Within PBE, NdOCl in Cmme (-1% uniaxial strain along [100]) is found to have a unit cell dimension a of 5.604 Å, a b-axis lattice constant of 5.698 Å, a unit-cell parameter c of 6.980 Å, a density of 5.831 g/cm3, a mean nearest-neighbor separation of 2.593 Å and a shortest O–neighbor distance in the first coordination shell of 2.334 Å.

Within rigid-ion Morse (force field), SnSi2O6 in C2 is found to have a minimum optical phonon frequency ω_min at the Γ point (imaginary modes negative) of 101.2 1/cm.

Ba3CaSb2O in P4/mmm, No. 123 was studied in MACE-MPA-0 (machine-learned potential), where its K0 equals 27 GPa.

SnGe5Se2Te4 in Cm, No. 8 was studied in LDA, where its calculated minimum vertical band gap equals 0.458 eV.

Within SCAN, LaY in P-6m2, No. 187 (+3.6% biaxial strain in the (0001) plane) (remark: doubtful) is found to have a density of states within about 0.2 eV of the Fermi energy of 1.863 states/eV per atom and an E(ε) − E(0) of 14.56 meV per atom.

Within PBEsol, Hf2Ti2C3N in R-3m (+1% biaxial strain in the (0001) plane) is found to have a calculated bandgap of 0.00 eV.

Within r2SCAN+rVV10, 1T-niobium diselenide is found to have an atomic volume of 22.0 Å³/atom. As measured, NbSe2 (P-6m2) has a volume of 22.24 Å³/atom (diffraction).

Zr3Si3N8 in R3, No. 146 was studied in HSE06@PBE, where its calculated minimum vertical band gap equals 3.895 eV.

Within optB86b-vdW, hcp platinum is found to have a density of states within about 0.2 eV of the Fermi energy of 1.942 states/eV per atom and an average band velocity magnitude at EF of 3.656 10⁵ m/s.

Sn4C3Ge in P3m1 (+0.75% biaxial strain in the (11-20) plane) was studied in r2SCAN, where its calculated bandgap equals 0.00 eV.

Pt6PbSi2 in P-62m, No. 189 was studied in optB88-vdW (remark: doubtful: it includes the strain energy of another functional's geometry), where its ΔHf equals -0.20 eV atom⁻¹.

Li2ZnO2 in P21/c, No. 14 was studied in PBE (remark: doubtful), where its hole eff. mass (directional harmonic avg.) equals 1.360 mₑ.

Ti2ZrMoSi4 in Pm, No. 6 (-1% uniaxial strain along [001]) was studied in PW91, where its density of states within about 0.2 eV of the Fermi energy equals 0.573 states/eV per atom.

ordered Sn0.25Ge0.75Te in C2/m, No. 12 (-1.2% uniaxial strain along [100]) was studied in LDA, where its atomic volume equals 26.6 Å³/atom.

skutterudite iridium triantimonide (-2.4% uniaxial strain along [111], other dimensions held) was studied in r2SCAN, where its minimum optical phonon frequency ω_min at the Γ point (imaginary modes negative) equals 85.07 1/cm.

Within HSE06@PBE, SnSSe in P-3m1, No. 164 (+1% biaxial strain in the (0001) plane) is found to have a calculated minimum vertical band gap of 1.695 eV.

ordered Sn0.625Si0.375 in Cm, No. 8 (+0.75% shear strain between [010] and [001]) was studied in TPSS, where its calculated bandgap equals 0.00 eV.

κ-Co3AlC in Pm-3m was studied in r2SCAN (remark: doubtful), where its density of states within about 0.2 eV of the Fermi energy equals 0.484 states/eV per atom.

Within RPBE, Fe2Co3Pd3 in P-4m2, No. 115 is found to have a density of states within about 0.2 eV of the Fermi energy of 0.779 states/eV per atom, a spin polarisation near the Fermi level of -62.61 % and a highest spin moment of any atom of 3.109 μ_B.

lead iron tantalate in P4/mmm, No. 123 was studied in PBE, where its density of states within about 0.2 eV of the Fermi energy equals 0.267 states/eV per atom, its spin polarisation near the Fermi level equals -52.49 % and its highest spin moment of any atom equals 3.518 μ_B. In the lab, Pb2FeTaO6 (alloy, R3m) shows an ordered moment of 3.08 μB (for Fe, 10 K, neutron powder diffraction).

Within LDA, In4PBi3 in Amm2, No. 38 (+0.5% uniaxial strain along [010]) is found to have a maximum first-shell bond length around phosphorus of 2.952 Å and an average transverse strain of -0.246 %.

Within HSEsol, magnesium iodide in R-3m, No. 166 (+3% biaxial strain in the (0001) plane) is found to have a calculated bandgap of 3.91 eV.

Within LDA, ordered Cd0.5Mg0.5S0.5Se0.5 in R3m, No. 160 is found to have a density of 4.178 g/cm3, a mean nearest-neighbor separation of 2.471 Å, a unit cell dimension a of 4.123 Å, a unit-cell parameter c of 20.07 Å and a mean Mg-site bond distance (CN = 4) of 2.501 Å.

Within PBEsol, CeLaZn4 in Imm2, No. 44 (+1.5% biaxial strain in the (001) plane) is found to have a magnetic moment per atom of 0.06 Bohr magnetons per atom.

CdZn5O6 in Pmm2 (+2.4% biaxial strain in the (001) plane) was studied in PBE, where its atomic volume equals 13.2 Å³/atom.

Ag2MnSnS4 in I-42m, No. 121 was studied in revTPSS, where its highest spin moment of any atom equals 4.140 μ_B.

ordered Ge0.25Si0.75O2 in Cmmm, No. 65 (+0.5% biaxial strain in the (001) plane) was studied in PBEsol, where its unit cell dimension a equals 6.019 Å, its b-axis lattice constant equals 6.062 Å, its unit-cell parameter c equals 5.459 Å, its density equals 4.749 g/cm3, its mean nearest-neighbor separation equals 1.782 Å and its shortest Ge–neighbor distance in the first coordination shell equals 1.859 Å.

Within SevenNet-0 (machine-learned potential), SnSi2 in I4/mmm, No. 139 is found to have an energy per atom referenced to the I41/amd structure of 15.66 meV per atom.

Within GLLB-SC, a sheet of SnPtS2Se2 (+2% uniaxial strain in its plane, at right angles to a shortest lattice vector) is found to have a calculated bandgap of 1.56 eV.

B1 zirconium carbide was studied in PBE, where its atomic volume equals 13.1 Å³/atom. In experiments on it, the volume is 12.98 Å³/atom (298 K, diffraction).

Within PET-OMAD-S (machine-learned potential), Sn4PbGeSe6 in C2/m, No. 12 is found to have a K0 of 54 GPa.

TiTa in Cmmm, No. 65 (+3% uniaxial strain along [100]) was studied in PBEsol, where its density of states within about 0.2 eV of the Fermi energy equals 1.788 states/eV per atom, its average band velocity magnitude at EF equals 3.563 10⁵ m/s, its E(ε) − E(0) equals 3.854 meV per atom and its uniaxial stress σ (positive in tension) equals 2.175 GPa.